Calculated properties

Task: estimate the r2SCAN+rVV10 result for GeSb2S4 (space group R3m).
Answer: volume 23 Å³ per atom

Q: What does PBE+D3(BJ) give for ZrSe2 (space group P-3m1)?
A: The volume is 24 Å³ per atom.

Task: estimate the DFT-LDA result for Cr2OSe (space group P-4m2) (remark: not the ground state).
Answer: volume 15 Å³ per atom

Q: What does DFT (PBEsol) give for L21 Cu2CoSn (remark: not the ground state)?
A: The volume is 13 Å³ per atom.

Q: What does DFT (PBEsol) give for AlN (biaxially strained by -1.6% in the (10-10) plane)?
A: The volume is 10 Å³ per atom.
As measured, unstrained AlN (P63mc) has a volume of 10.43 Å³/atom (diffraction).

Task: estimate the PET-MAD-S 1.6+D3(BJ) (machine-learned potential) result for Ti4AlN3 (space group P63/mmc) (-1.5% uniaxial strain along [0001]).
Answer: volume 11 Å³ per atom
Measurements on unstrained Ti4AlN3 (P63/mmc) find a volume of 11.33 Å³/atom (diffraction).

Task: estimate the r2SCAN meta-GGA result for K5AgTe3 (space group P-62m).
Answer: volume 44 Å³ per atom

Q: What does MACE-MPA-0 (machine-learned potential) give for Hf2ZrSiO8 (space group Amm2)?
A: The volume is 11 Å³ per atom.

Task: estimate the r2SCAN meta-GGA result for Hf5NbC6 (space group C2/m) (biaxially strained by +2% in the (001) plane).
Answer: volume 13 Å³ per atom

Task: estimate the PET-OMat-S (machine-learned potential) result for KTiPCl (space group R3m).
Answer: volume 23 Å³ per atom

Task: estimate the DFT-LDA result for SnGeO2 (space group Cmc21).
Answer: volume 15 Å³ per atom

Task: estimate the DFT (PBE) result for Ga2AlSb3 (space group Imm2) (+2% [100] uniaxial strain).
Answer: volume 30 Å³ per atom

Q: What does DFT-LDA give for tetragonal PbTiO3 (space group P4mm) (remark: doubtful: it relaxed to a cell whose proportions differ from the given one's by over 8%)?
A: The volume is 12 Å³ per atom.
As measured, PbTiO3 (P4mm) has a volume of 12.67 Å³/atom (158 K, diffraction).

Q: What does MACE-MPA-0 (machine-learned potential) give for CSi2 (space group P-3m1) (+1.5% uniaxial strain along [11-20])?
A: The volume is 13 Å³ per atom.

Q: What does DFT (PBEsol) give for La2YLuO6 (space group P3m1)?
A: The volume is 14 Å³ per atom.

Task: estimate the MACE-MPA-0+D3(BJ) (machine-learned potential) result for MgZnTe2 (space group P-4m2).
Answer: volume 31 Å³ per atom

Q: What does SevenNet-l3i5 (machine-learned potential) give for CoAgCu2Al6 (space group P3m1) (+0.8% [0001] uniaxial strain)?
A: The volume is 15 Å³ per atom.

Q: What does DFT (PBEsol) give for LiAlS2 (space group P3m1) (biaxially strained by +3% in the (0001) plane)?
A: The volume is 20 Å³ per atom.

Q: What does DFT (PBEsol) give for SiO2 (space group C2221) (+1% [001] uniaxial strain)?
A: The volume is 15 Å³ per atom.
When unstrained SiO2 (C2221) is measured, the volume is 15.08 Å³/atom (diffraction).

Task: estimate the r2SCAN meta-GGA result for Ta2VTiSi4 (space group Pmm2).
Answer: volume 15 Å³ per atom

Q: What does DFT (PBE) give for MgCd2S3 (space group P63mc) (-2% biaxial strain in the (10-10) plane)?
A: The volume is 25 Å³ per atom.

Q: What does PBE+D3 give for BC2N (space group Pmm2) (+4.5% [010] uniaxial strain)?
A: The volume is 6 Å³ per atom.

Task: estimate the DFT-LDA result for CdCl2 (space group Pnnm).
Answer: volume 23 Å³ per atom
As measured, CdCl2 (R-3m) has a volume of 24.94 Å³/atom (diffraction).

Task: estimate the PBE+D3(BJ) result for Ag5F3I2 (space group Immm).
Answer: volume 19 Å³ per atom

Task: estimate the PET-MAD-S 1.6 (machine-learned potential) result for CuIn4 (space group C2/m) (at p = 1.5 GPa).
Answer: volume 22 Å³ per atom

Task: estimate the DFT (PBE) result for cubic SrSnO3 (space group Pm-3m).
Answer: volume 14 Å³ per atom
When SrSnO3 (Pnma) is measured, the volume is 13.13 Å³/atom (diffraction).

Task: estimate the PET-OMAD-S (machine-learned potential) result for Mo3InTe3 (space group P63/m) (biaxially strained by +3% in the (0001) plane).
Answer: volume 26 Å³ per atom

Q: What does rev-vdW-DF2 give for half-Heusler TiNiSi?
A: The volume is 14 Å³ per atom.
When TiNiSi (Pnma) is measured, the volume is 13.19 Å³/atom (diffraction).

Q: What does DFT (PBE) give for GaN (-1% [1-100] uniaxial strain)?
A: The volume is 12 Å³ per atom.
Experimentally, unstrained GaN (P63mc) has a volume of 11.52 Å³/atom (diffraction).

Q: What does MEAM (force field) give for CaMg (space group Pm-3m)?
A: The volume is 30 Å³ per atom.

Q: What does DFT-LDA give for GeSi3 (space group R-3m)?
A: The volume is 22 Å³ per atom.

Task: estimate the DFT (PBE) result for In2GaAlAs4 (space group Pm).
Answer: volume 26 Å³ per atom